Calculated properties

Task: estimate the GGA-PBE result for copper substituting for platinum (next to 5 In and 3 Mg) in MgPt2In3 (R3m, rhombohedral) (substituted fraction x = 1/8).
Answer: cell parameter a 4.536 angstrom, c-axis length 22.26 angstrom, average bond length at the dopant site (8 nearest neighbors) 2.760 angstrom and ΔV/V (per-atom volumes) -0.396 %

Q: What does GGA-PBEsol give for selenium substituting for phosphorus (next to 4 B) in B3AlP4 (P-4m2, tetragonal) (doped with 25% selenium)?
A: The cell parameter a is 3.376 angstrom, the c-axis length is 9.903 angstrom, the average bond length at the dopant site (4 nearest neighbors) is 2.120 angstrom and the ΔV/V (per-atom volumes) is 4.360 %.

Task: estimate the GGA-PBE result for antimony substituting for silicon in C40 tungsten silicide (doped with 16.7% antimony).
Answer: cell parameter a 4.761 angstrom, c-axis length 6.827 angstrom, average bond length at the dopant site (10 nearest neighbors) 2.760 angstrom and ΔV/V (per-atom volumes) 9.517 %

Q: What does GGA-PBEsol give for tantalum substituting for tungsten in W2Mo (I4/mmm, tetragonal) (substituted fraction x = 1/18)?
A: The cell parameter a is 3.147 angstrom, the c-axis length is 9.448 angstrom, the average bond length at the dopant site (8 nearest neighbors) is 2.743 angstrom and the ΔV/V (per-atom volumes) is 0.327 %.

Q: What does GGA-PBE give for carbon substituting for arsenic in ordered NbAs0.5P0.5 (Imm2, orthorhombic) (substituted fraction x = 1/9)?
A: The cell parameter a is 3.373 angstrom, the lattice constant b is 3.396 angstrom, the c-axis length is 11.55 angstrom, the average bond length at the dopant site (6 nearest neighbors) is 2.425 angstrom and the ΔV/V (per-atom volumes) is -1.903 %.

Q: What does r²SCAN give for boron substituting for carbon (next to 1 Nb, 4 Ta and 1 Ti) in TiTa2NbC4 (Cmmm, orthorhombic) (doped with 12.5% boron)?
A: The cell parameter a is 6.306 angstrom, the lattice constant b is 8.900 angstrom, the c-axis length is 3.153 angstrom, the average bond length at the dopant site (6 nearest neighbors) is 2.238 angstrom and the ΔV/V (per-atom volumes) is 1.098 %.

Q: What does LDA give for L12 Ag3In?
A: The cell parameter a is 4.085 angstrom.
Measurements on it find a = 4.144 Å (diffraction).

Task: estimate the GGA-PBEsol result for boron substituting for zinc (site 7 of 7) in ordered Hg0.125Zn0.875Te (Pm, monoclinic) (doped with 7.14% boron).
Answer: cell parameter a 7.464 angstrom, lattice constant b 4.326 angstrom, c-axis length 14.24 angstrom, average bond length at the dopant site (4 nearest neighbors) 2.390 angstrom and ΔV/V (per-atom volumes) -1.599 %

Q: What does GGA-PBEsol give for O substituting for N in Ti2NBr (P-6m2) (under -1% of biaxial strain in the (0001) plane (on the ordered crystal's own axes), 1 in 9)?
A: The cell parameter a is 3.035 angstrom, the c-axis length is 6.497 angstrom, the average bond length at the dopant site (6 nearest neighbors) is 2.207 angstrom and the ΔV/V (per-atom volumes) is 0.083 %.

Task: estimate the GGA-PBEsol result for Cl substituting for Br (13-fold site) in Pb2CO3Br2 (P4/mbm) (1 in 8).
Answer: cell parameter a 8.268 angstrom, c-axis length 8.995 angstrom, average bond length at the dopant site (13 nearest neighbors) 3.499 angstrom and ΔV/V (per-atom volumes) -0.900 %

Q: What does GGA-PBE give for V3C2F (P-4m2, tetragonal)?
A: The cell parameter a is 2.777 angstrom and the c-axis length is 8.083 angstrom.

Q: What does PBE+D3(BJ) give for 3R-NbS2 (R3m)?
A: The cell parameter a is 3.299 angstrom, the c-axis length is 17.62 angstrom, the density is 4.712 g/cm³, the avg. NN distance r_NN is 2.463 angstrom and the average layer spacing d_avg is 5.872 angstrom.
Experiment gives it a = 3.33, c = 17.81 Å (3R) and a density of 4.4 g/cm³ (rhombohedral, 298 K).